When hexagonal tin dioxide (P6222) is calculated with HSE06@PBE, the theoretical minimum direct energy gap is 3.544 eV. In the lab, SnO2 (rutile, P42/mnm) shows a band gap of 3.8 eV (powder, UV-vis-NIR diffuse reflectance).